Simulation summary

With HSE06 hybrid DFT, we obtain for copper aluminum ditelluride in R3m (remark: doubtful) a computed VBM–CBM gap of 0.27 eV. When CuAlTe2 (I-42d) is measured, the band gap is 2.06 eV. With TASK, we obtain for PbVAsO₆ in P312 (remark: doubtful) an effective mass of electrons of 1.54 m₀. With HSE06 hybrid DFT, we obtain for SrMg₂PAs in P3m1 a computed VBM–CBM gap of 2.00 eV. With PET-OMAD-S (machine-learned potential), we obtain for Al₃PBiSb in P3m1 a Voigt–Reuss–Hill shear modulus of 25.60 GPa, a Young's modulus E in the Hill approximation of 66.46 GPa, a stiffness matrix element C11 of 89.74 GPa, a stiffness matrix element C12 of 37.84 GPa, a stiffness matrix element C13 of 32.96 GPa and a stiffness matrix element C33 of 106.7 GPa.